* SrCuSb (P63/mmc), Sc substituting for Sr, 25% Sc: PBEsol+SOC density of electronic states g(E) within roughly 0.4 eV on either side of the Fermi level 0.342 states/eV per atom
* Ti2CN (R-3m), neutral N vacancy, 28-atom cell: rSCAN density of electronic states g(E) within roughly 0.4 eV on either side of the Fermi level 0.291 states/eV per atom
* Sn2GeSeTe2 (P3m1): PBE V/N 30 Å^3/atom
* TiO2 (P6_3/mmc): PBEsol V/N 24 Å^3/atom; vs experiment: TiO2 (P42/mnm): volume = 10.41 Å³/atom (diffraction)
* HfZr2TaS8 (P2), sheet, 2 layers: r2SCAN+D3(BJ) theoretical electronic band gap 0.0 eV
* 3C-SiC (F-43m), (110) surface, 9.2 Å film, hydrogen-capped: r²SCAN CBM depth below vacuum 2.9 eV
* B4N3P (Cm): PET-OMat-S (machine-learned potential) lowest optical phonon frequency at Γ (imaginary shown as negative) 289.7 cm-1
* Cd4ZnSeS4 (Cm): MS2 theoretical electronic band gap 1.4 eV
* MnCoP (Pnma), (010) face, 3.4 Å film: PBEsol mean nearest-neighbour (NN) spacing 2.248 angstrom, separation of the film's two opposite outermost atomic planes 1.998 angstrom, minimum distance between any two atoms 2.200 angstrom
* VIr3 (Pm-3m), (111) face, 11.0 Å film: PBEsol density of electronic states g(E) within roughly 0.2 eV on either side of the Fermi level 0.838 states/eV per atom
* BiSb3Se6 (Cm): r2SCAN+D3(BJ) unit-cell parameter a 19.52 angstrom, b-axis length 4.051 angstrom, unit-cell parameter c 7.035 angstrom, ρ 6.302 g cm⁻³, mean nearest-neighbour (NN) spacing 2.801 angstrom, angle β between the conventional lattice vectors a and c 96.92 deg
* YSc2InN4 (I4/mmm), (100) face, 7.0 Å film: HSEsol VBM depth below vacuum 4.2 eV
* Al2AsSb (P1), neutral As_{Sb} defect (site 3 of 3), 24-atom cell: PBEsol theoretical largest energy gap near the Fermi level 0.779 eV, theoretical occupied-unoccupied gap 0.779 eV
* Ni2GeSi (P2_1/m), (001) face, 5.8 Å film: LDA work function Φ 4.5 eV
* ZrCo6Si4Ge2 (P3m1): LDA V/N 12 Å^3/atom
* RuFe, (110) film, about 8 Å thick, with Rh for the outermost Ru: LDA work function Φ 4.9 eV